Calculated properties

SrGeN2O8 (C2/m) was studied in DFT (r2SCAN), where its V/N equals 11 A^3/atom.
Within DFT (r2SCAN), Bi2SbS2 (C2/m, #12) (+3% isotropic strain within the (001) plane) is found to have a V/N of 30 A^3/atom.
Within DFT (LDA), CdHg4SeTe4 (Imm2, #44) is found to have a V/N of 32 A^3/atom.
Within MACE-MPA-0 (machine-learned potential), Ta2CrFeRu2 (C2/m, #12) is found to have a V/N of 15 A^3/atom.
HgPbSTe (R3m) was studied in DFT (r2SCAN), where its V/N equals 35 A^3/atom.
Within SevenNet-l3i5 (machine-learned potential), CdHg3Zn3Te7 (R3m, #160) (-1.2% isotropic strain within the (0001) plane) is found to have a V/N of 33 A^3/atom.
Cu3Al3SiSe8 (P-4, #81) was studied in PET-MAD-S 1.6 (machine-learned potential), where its V/N equals 22 A^3/atom.
TiRh4Zn2Ge (P4/mmm) (+1% biaxial strain in the (001) plane) was studied in DFT (r2SCAN), where its V/N equals 14 A^3/atom.
Within DFT (r2SCAN), Ir2NiCuAl4 (Amm2, #38) is found to have a V/N of 13 A^3/atom.
When KCdN3O6 (R3) is measured, the volume is 13.80 Å³/atom (diffraction). Within vdW-DF-cx, KCdN3O6 (R3, #146) is found to have a V/N of 14 A^3/atom.
Within MACE-MPA-0 (machine-learned potential), AgCu4NiSn2 (Pmm2, #25) (uniaxial strain ∥ [010]: -2%) is found to have a V/N of 15 A^3/atom.
Within DFT-PBEsol, Co4Ni3Pd (P-6m2) is found to have a V/N of 11 A^3/atom.
Within HSE06+D3, CSe2 (P42/mnm, #136) is found to have a V/N of 36 A^3/atom.
Within DFT (r2SCAN), GePb3 (Pmmn, #59) is found to have a V/N of 37 A^3/atom.
MgCu2SiSSe3 (Cm, #8) (+0.8% isotropic strain within the (001) plane) was studied in hybrid DFT (HSE06), where its V/N equals 21 A^3/atom.
KAuPSe3 (C2/m) (+1.2% uniaxial strain along [100]) was studied in DFT (r2SCAN), where its V/N equals 28 A^3/atom.